* hexagonal Ta2AuAl3 (#194): r2SCAN E_f -0.43 eV per atom
* hexagonal AgRhSe2 (#194): r2SCAN bandgap pressure coefficient αP -21.9 meV/GPa, calculated slope of Eg versus the natural logarithm of volume 1.67 eV, calculated volume deformation potential of the minimum direct band gap 1.60 eV, bulk modulus under hydrostatic loading 76.3 GPa
* ScSi4B18C (C2/m): r2SCAN ratio of bulk modulus to shear modulus 1.20, compressional wave velocity 12.2 km s⁻¹, shear sound velocity 7.65 km s⁻¹, Debye velocity 8.42 km s⁻¹, Debye temperature θD 1180 K, κL,min 3.4 W/m-K
* LiAgNpBr6 (P-31c): r2SCAN+U volume 29.6 A^3/atom
* orthorhombic La6RhPd5 (#71): r2SCAN interband part of Im ε(ω) at a photon energy of 3 eV 9.7, interband part of Im ε(ω) at a photon energy of 5 eV 10
* rhombohedral HfMnZn17 (#160): r2SCAN magnitude of the Mn spin magnetic moment with spin-orbit coupling 4.20 μ_B, total ms (with SOC) 4.26 μB per formula unit
* monoclinic Sc4CBr4Cl (#12): r2SCAN+rVV10 bare intraband plasma frequency ħω_p 1.89 eV, minimum principal-axis bare plasma energy ħω_p,min 0.53 eV, lowest plasmon frequency 2.20 eV, width of the transparency window above the plasmon 0.00 eV, solar-weighted absorptance of an optically thick sample 71 %, daylight transmission at 10 nm thickness 62 %
* trigonal PbNdInCl6 (#163): r2SCAN+rVV10 E_f -1.84 eV per atom
* orthorhombic CaZnOSe (#36): r2SCAN single-crystal elastic constant C11 128 GPa, single-crystal elastic constant C12 55.5 GPa, single-crystal elastic constant C13 30.7 GPa, single-crystal elastic constant C22 99.1 GPa, single-crystal elastic constant C23 40.9 GPa, single-crystal elastic constant C33 145 GPa
* monoclinic CuCd2Cl6 (#12): r2SCAN+rVV10 closest Cu–Cl contact distance 2.28 Å, closest Cd–Cl contact distance 2.54 Å
* FeZrSbO6 (P312): r2SCAN+U magnitude of the Fe spin magnetic moment with spin-orbit coupling 4.02 μ_B
* orthorhombic Sc2HfRh3 (#65): r2SCAN single-crystal elastic constant C44 60.0 GPa, single-crystal elastic constant C55 59.5 GPa, single-crystal elastic constant C66 7.3 GPa
* tetragonal CrGeMoO6 (#102): r2SCAN+U incompressibility 249 GPa
* rhombohedral ThRuH6 (#166): r2SCAN energy above the ground-state hull 0.0 meV per atom, cohesive energy (E_coh) 3.76 eV per atom, D_calc 8.25 g/cc, DFT+SOC formation energy -0.475 eV per atom
* orthorhombic Sr3P3O10Cl (#62): r2SCAN shifted to the HSE06 gap refractive index in the long-wavelength limit 1.64, electronic contribution to the dielectric constant 2.69, RI at 589 nm 1.65, optical birefringence (λ → ∞) 0.022, 589 nm birefringence 0.023, Abbe's number 72
* tetragonal LaMg2AuSn (#107): r2SCAN incompressibility 64 GPa
* SbAs3Se6 (P21/m): r2SCAN+rVV10 single-crystal elastic constant C11 45.6 GPa, single-crystal elastic constant C12 21.2 GPa, single-crystal elastic constant C13 15.1 GPa, single-crystal elastic constant C22 94.7 GPa, single-crystal elastic constant C23 13.9 GPa, single-crystal elastic constant C33 29.6 GPa
* orthorhombic Sr3Al2Ge2 (#71): r2SCAN single-crystal elastic constant C44 27.9 GPa, single-crystal elastic constant C55 29.7 GPa, single-crystal elastic constant C66 35.3 GPa
* tetragonal Sr3Sc2O5Te (#123): HSE06 calculated VBM–CBM gap 3.17 eV
* tetragonal Co8Cu (#139): r2SCAN single-crystal elastic constant C11 379 GPa, single-crystal elastic constant C12 62.3 GPa, single-crystal elastic constant C13 170 GPa, single-crystal elastic constant C33 280 GPa, single-crystal elastic constant C44 144 GPa, single-crystal elastic constant C66 37.4 GPa
* tetragonal La5Cu4AuAl15 (#107): r2SCAN interband part of Im ε(ω) at a photon energy of 0.5 eV 39, interband part of Im ε(ω) at a photon energy of 0.75 eV 45, interband part of Im ε(ω) at a photon energy of 1 eV 35, interband part of Im ε(ω) at a photon energy of 1.25 eV 32, interband part of Im ε(ω) at a photon energy of 1.5 eV 27, interband part of Im ε(ω) at a photon energy of 2 eV 25
* cubic HfFeIrSn (#216): r2SCAN spectral reflectance R(λ) at 450 nm 44 %, spectral reflectance R(λ) at 550 nm 39 %, spectral reflectance R(λ) at 633 nm 41 %, spectral reflectance R(λ) at 650 nm 42 %
* SrCrF6 (R-3): r2SCAN+U volume 14.9 A^3/atom; vs measured: SrCrF6 (R-3m): volume = 12.52 Å³/atom (diffraction)
* hexagonal K6InS4 (#186): r2SCAN+rVV10 real part of the dielectric function at 633 nm 2.4, ε2 at 633 nm 0.74